First-principles data

## tetragonal In4SbTe3 (I4/mmm)
PBEsol results
average volume per atom: 29 A^3/atom

## rhombohedral La2RuSi (R3m)
r2SCAN results
average volume per atom: 30 A^3/atom

## cubic Ta3Nb4Mo (Im-3m)
r2SCAN results
average volume per atom: 18 A^3/atom

## NbTe5 (Cmcm)
rVV10 results
average volume per atom: 33 A^3/atom

## Te2Se (R3m)
rVV10 results
average volume per atom: 32 A^3/atom

## hexagonal Ru3Co (P63/mmc)
vdW-DF-C09 results
average volume per atom: 13 A^3/atom

## CrAl (Imma)
PBEsol results
average volume per atom: 13 A^3/atom

## SrPtAl6 (P4/mmm)
PBEsol+SOC results
average volume per atom: 20 A^3/atom

## orthorhombic Au2Ag3Cu2 (Cmmm)
PET-OMAD-S (machine-learned potential) results
average volume per atom: 15 A^3/atom

## trigonal Sr5Nb4O15 (P-3m1)
PBEsol results
average volume per atom: 13 A^3/atom
lab value: Sr5Nb4O15 (P-3c1): volume 13.30 Å³/atom (293 K, diffraction)

## BeCdSn2As4 (I-42m)
MACE-MPA-0 (machine-learned potential) results
average volume per atom: 26 A^3/atom

## monoclinic CsLiPbSe2 (C2/m)
HSE06 results
average volume per atom: 36 A^3/atom

## Cu2SiS3 (Fdd2)
SevenNet-l3i5 (machine-learned potential) results
average volume per atom: 18 A^3/atom

## orthorhombic Hf3Ti2C2N3 (Imm2)
r2SCAN results
average volume per atom: 11 A^3/atom

## platinum
r2SCAN results
average volume per atom: 15 A^3/atom
lab value: volume 15.09 Å³/atom (diffraction)

## tetragonal BaRuPF (P4/nmm)
r2SCAN results
average volume per atom: 19 A^3/atom